Calculated properties

compound  space group  system  method  remark  result  experimental value
InTeI  Cmc21  -  derived from a calculation of effective masses (r²SCAN on HSE06+D3's structure, without spin-orbit coupling)  -  mean electron mass within the layers in r2SCAN 0.18 mₑ  -
Bi2TeI  R-3m  -  optB86b-vdW  -  formation energy -0.24 eV per atom  -
Ta2VO6  P42/mnm  -  DFT-r2SCAN  -  net magnetic moment 0.00 μB per atom  -
LaCuBeSi2  I-4m2  -  DFT-r2SCAN  -  formation energy -0.51 eV per atom  -
Nb3Re3Si2C  P-62m  -  DFT-r2SCAN  -  density 12.07 g/cm³; energy above competing phases 178 meV/atom; cohesive energy 6.90 eV/atom; states at Fermi level 0.58 per eV per atom  -
CeP2O7  R-3  no spin  DFT-r2SCAN  -  density 2.92 g/cm³; cohesive energy 5.84 eV/atom  -
CaInCl3  R-3  -  DFT-HSE06  -  theoretical band gap 4.31 eV  -
antifluorite Mg2Ge  Fm-3m  -  r²SCAN+rVV10  -  formation energy -0.35 eV per atom  formation enthalpy -103 kJ/mol (least negative of the published measurements)
BaPtH4  Immm  -  r²SCAN+rVV10  -  formation energy -0.64 eV per atom  -
GeClF  P2_1/c  -  r²SCAN+rVV10  -  formation energy -1.56 eV per atom  -
sphalerite ZnSe  -  -  a calculation of effective masses (r²SCAN on HSE06's structure, without spin-orbit coupling)  -  hole mass in the lightest direction 0.67 mₑ; hole mass in the heaviest direction 0.67 mₑ; holes' distance to the next band at their edge 0.00 eV; electrons' least distance to the next band, among the states near their edge 4.39 eV; holes' least distance to the next band, among the states near their edge 0.00 eV; mean mass of the heavier carrier in r2SCAN 0.67 mₑ  hole mass 0.6 m_e (zincblende, 300 K)
Tl2O  R-3m  -  HSE06+D3  -  volume 21.6 Å³ per atom  volume 22.51 Å³/atom (diffraction)
RbVMoO6  P1  -  DFT-r2SCAN  -  formation energy -2.33 eV per atom  -
Cs2CaZn2Te4  Ibam  -  DFT-r2SCAN  -  volume 39.3 Å³ per atom  -
ordered K0.25Na0.75H  Pm-3m  -  HSE06+D3  -  net magnetic moment 0.00 μB per atom  -
ScZr  Pm-3m  -  DFT-r2SCAN  the magnetic order is undecided  net magnetic moment 0.00 μB per atom  -